With PBE, we obtain for Fe3Ni2 (P4/mmm) (remark: doubtful) a net magnetic moment of 1.79 μB/atom. When Fe0.6Ni0.4 (alloy, Fm-3m) is measured, the saturation moment per atom is 1.78 μB (magnetisation).
With r2SCAN, we obtain for trigonal yttrium scandium vanadium oxide (YScV2O6) (#164) (antiferromagnetic order between adjacent (0001) planes) a net magnetic moment of 0.00 μB/atom.
With r2SCAN, we obtain for 9R-BaMnO3 (R-3m) (remark: not the ground state) a net magnetic moment of 0.60 μB/atom.
With PBE, we obtain for MnFe2 (P-3m1) (+0.75% biaxial strain in the (0001) plane) a net magnetic moment of 1.69 μB/atom.